DFT results

[HSE06@PBE] Cd₂ZnSe₃ in I4̄m2, no. 119: theoretical minimum direct band gap = 1.428 eV [experiment: Cd2ZnSe3 (alloy, P63mc): band gap = 1.99 eV (295 K, photoluminescence)]
[PBEsol] NbWAl6 in P4/mmm, at 12 GPa (remark: without LO-TO splitting): highest optical phonon frequency at Γ = 416 cm⁻¹
[HSE06@PBE] MgZn₃O₄ in Cm, no. 8, +2.4% biaxial strain in the (100) plane, other dimensions held: theoretical band gap Eg = 2.99 eV [experiment: MgZn3O4 (alloy, P63mc): band gap = 3.83 eV (film, optical absorption)]
[PBE] PbMgTa2N4 in I-4m2: average DOS within approximately ±0.2 eV of the Fermi level = 0.422 states/eV per atom
[PBE+D3(BJ)] TaNBr in P3m1, at 4.5 GPa: relative volume variation = -6.238 %
[LDA] GaAl3N4 in P3m1: cell volume per atom = 10.4 Å3/atom
[PBE] TaNbP₂ in Imm2, no. 44: GH = 113.8 GPa, E_Hill = 286.2 GPa, Poisson's ratio (Voigt–Reuss–Hill average) = 0.258, longitudinal sound velocity vl (polycrystalline) = 6.311 km/s, speed of sound (shear waves, polycrystal) = 3.605 km/s, Debye characteristic temperature from elastic data = 474.0 K
[RPBE] Ta₃AlC₂ in P6₃/mmc, no. 194, +3.6% biaxial strain in the (0001) plane: theoretical band gap Eg = 0.00 eV